With AM05, we obtain for quaternary Heusler MnCoNiSn (F-43m) (-1% biaxial strain in the (001) plane) a magnetic moment per atom of 1.18 Bohr magnetons per atom. Experimentally, unstrained MnCoNiSn (F-43m) has a saturation moment per atom of 1.2 μB (5 K, magnetisation isotherm to 50 kOe).
With r2SCAN+D3(BJ), we obtain for NbVMo2Se8 (Pmm2) a magnetic moment per atom of 0.11 Bohr magnetons per atom.
With DFT-PBEsol, we obtain for Ag2TiInO4 (C2/m) (lattice parameters set to Ag2CrInO4 values) a magnetic moment per atom of 0.00 Bohr magnetons per atom.
Calculations on B2 cobalt monosilicide (-1.5% biaxial strain parallel to (001)) with r2SCAN+SOC yield a magnetic moment per atom of 0.42 Bohr magnetons per atom.
With DFT (r2SCAN), we obtain for CaInFeF6 (P312) a magnetic moment per atom of 0.56 Bohr magnetons per atom.
With DFT (r2SCAN), we obtain for VPb2Br6 (C2/m) (lattice parameters set to VPb2I6 values) a magnetic moment per atom of 0.33 Bohr magnetons per atom.
Calculations on TaNb2Co6Ga3 (Immm) with HSE03 yield a magnetic moment per atom of 0.52 Bohr magnetons per atom.
Calculations on Ba2SrMn2O8 (R-3m) with MGGAC yield a magnetic moment per atom of 0.31 Bohr magnetons per atom.
With DFT (r2SCAN), we obtain for gadolinium fluorosulfide (P4/nmm) a magnetic moment per atom of 2.33 Bohr magnetons per atom.
Calculations on NdIr2 (Fd-3m) with rMS-RPBEl yield a magnetic moment per atom of 1.00 Bohr magnetons per atom. Measurements on it find a saturation moment per atom of 0.49 μB (cubic Laves).
With PBEsol+SOC, we obtain for Li2MoBr6 (R-3) a magnetic moment per atom of 0.22 Bohr magnetons per atom.
With DFT-PBEsol, we obtain for RhNiCu (P3m1) a magnetic moment per atom of 0.38 Bohr magnetons per atom.
With PBEsol+SOC, we obtain for zinc-blende manganese telluride (remark: not the ground state) a magnetic moment per atom of 2.48 Bohr magnetons per atom.
With DFT (r2SCAN), we obtain for FeIr7 (Fm-3m) (remark: not the ground state) a magnetic moment per atom of 0.56 Bohr magnetons per atom.
Calculations on MnCuZn6 (P4/mmm) (+2% biaxial strain parallel to (001)) with optB88-vdW yield a magnetic moment per atom of 0.37 Bohr magnetons per atom.
Calculations on YFe2S3 (P-3m1) with PBEsol+SOC (remark: not the ground state) yield a magnetic moment per atom of 1.16 Bohr magnetons per atom.
Calculations on BaMn2Sb2O (P4/mmm) (lattice parameters set to BaMn2As2O values) with hybrid DFT (HSE06) yield a magnetic moment per atom of 0.00 Bohr magnetons per atom.
With DFT-PBEsol, we obtain for Y3Co2Ga (P4/mmm) ((001) in-plane biaxial strain of -2.25%, no out-of-plane cell relaxation) (remark: doubtful) a magnetic moment per atom of 0.15 Bohr magnetons per atom.
Calculations on Fe5Ga (Cmmm) (+1.6% biaxial strain parallel to (001)) with WC yield a magnetic moment per atom of 1.88 Bohr magnetons per atom.
With rev-vdW-DF2, we obtain for WRuCoNi (Pmmm) a magnetic moment per atom of 0.17 Bohr magnetons per atom.
Calculations on anti-ThCr2Si2-type Er2BiO2 with HSEsol yield a magnetic moment per atom of 1.19 Bohr magnetons per atom.
With r2SCAN+rVV10, we obtain for WV3S6Te2 (P3m1) a magnetic moment per atom of 0.24 Bohr magnetons per atom.
With DFT-PBEsol, we obtain for PdPtNi2 (P4/mmm) (on the lattice of FePtNi2) a magnetic moment per atom of 0.47 Bohr magnetons per atom.
With vdW-DF2, we obtain for Ir4Co (R-3m) a magnetic moment per atom of 0.34 Bohr magnetons per atom.
Calculations on Ti3Cu4 (I4/mmm) ((001) in-plane biaxial strain of +2%, no out-of-plane cell relaxation) with DFT (r2SCAN) yield a magnetic moment per atom of 0.06 Bohr magnetons per atom.
With DFT-PBEsol, we obtain for ordered CoNiGe0.5Si0.5 (P4mm) a magnetic moment per atom of 0.12 Bohr magnetons per atom.
With PBEsol+SOC, we obtain for Mn2FeIn (P4/mmm) a magnetic moment per atom of 1.79 Bohr magnetons per atom.
With hybrid DFT (HSE06), we obtain for TaNiCo4 (F-43m) a magnetic moment per atom of 1.15 Bohr magnetons per atom.
With r2SCAN+rVV10, we obtain for MnPd2Pb (Fm-3m) (lattice parameters set to MnPd2Sn values) a magnetic moment per atom of 1.09 Bohr magnetons per atom.
With DFT-PBEsol, we obtain for LaFeCo2 (R-3m) a magnetic moment per atom of 0.75 Bohr magnetons per atom.
Calculations on BaFeAsO6 (P312) with PBEsol+U (remark: not the ground state) yield a magnetic moment per atom of 0.33 Bohr magnetons per atom.
With PBEsol+SOC, we obtain for copper metasilicate (Pmma) (remark: not the ground state) a magnetic moment per atom of 0.20 Bohr magnetons per atom.